Calculated properties

Formula & Symmetry & Case & Theory & Result & measured \\
\hline
MoN$_{4}$Zn$_{3}$ & Pmn2$_{1}$ & - & DFT-r2SCAN & magnetization M 0.00 μB per atom & - \\
F$_{3}$H$_{2}$NZn$_{2}$ & P222$_{1}$ & - & HSEsol & heat of formation -1.56 eV atom⁻¹ & - \\
AlSc$_{12}$Se$_{16}$ & P-4m2 & - & DFT-r2SCAN & volume 22.2 Å^3/atom & - \\
Hf$_{2}$O$_{5}$Pb & P-1 & - & DFT-r2SCAN & volumetric mass density 9.78 g/cm³; E$_{hull}$ (compound itself excluded from the hull) 101 meV per atom; cohesive energy per atom 6.78 eV atom⁻¹ & - \\
Al$_{33}$Co$_{14}$Ti$_{12}$ & R-3m & - & DFT-r2SCAN & volumetric mass density 4.72 g/cm³; E$_{hull}$ (compound itself excluded from the hull) 18 meV per atom; cohesive energy per atom 4.59 eV atom⁻¹; Fermi-level density of states 0.54 per eV per atom & - \\
N$_{2}$YZr & R-3m & - & DFT-r2SCAN & volume 13.2 Å^3/atom & - \\
perovskite gadolinium orthogallate & - & - & HSE06, on the structure from r2SCAN, of the electrons alone, at long wavelengths & birefringence Δn 0.027; refractive index n 2.043 & - \\
Ti2GeN & P63/mmc & - & DFT-r2SCAN & magnetization M 0.00 μB per atom & - \\
lutetium sesquiselenide & R-3m & element: Se & r2SCAN+D4 & energy to create one selenium vacancy on a crystal facet 4.52 eV & - \\
chalcopyrite MgSiP2 & I-42d & - & DD-r2SCANH & theoretical VBM–CBM gap 2.23 eV & band gap = 2.34 eV (chalcopyrite, UV-vis-NIR transmittance) \\
V4SiO6 & Pnma & - & r2SCAN+U & volumetric mass density 5.05 g/cm³; E$_{hull}$ (compound itself excluded from the hull) 137 meV per atom & - \\
KCdCl3 & Pnma & - & r2SCAN+rVV10 & elastic shear modulus 13 GPa; Young's modulus E 34 GPa & - \\
normal spinel dimagnesium titanate & - & - & r2SCAN, quasi-harmonic to first order & mean linear thermal expansion coefficient at 300 K from r2SCAN 7.2 ppm/K; r²SCAN mean coefficient of linear thermal expansion (CLTE) between 300 and 1000 K 9.0 ppm/K; average Grüneisen parameter at 300 K (r2SCAN) 1.22; isochoric temperature derivative of pressure at 300 K from r2SCAN 3.48 MPa/K & linear thermal expansion coefficient = 8.3 10⁻⁶/K (298 K) \\
NH4Mg3AlSi3O10(OH)2 & P21 & ion: Mn2+ & a hybrid's calculation of manganese's light (HSE06 ΔSCF on r2SCAN+U's structure, scaled to measurement) & E$_{em}$(Mn²⁺) 1.54 eV & - \\
Tc3Ge & P63/mmc & (10-10) surface, slab: large & DFT-r2SCAN & meta-GGA (r2SCAN) adsorption energy for *N -1.22 eV; meta-GGA (r2SCAN) adsorption energy for *O -1.02 eV; r2SCAN adsorption energy of N relative to that of O -0.20 eV & - \\
cadmium oxyorthosilicate & P4/nmm & - & DFT-r2SCAN & volume 12.9 Å^3/atom & - \\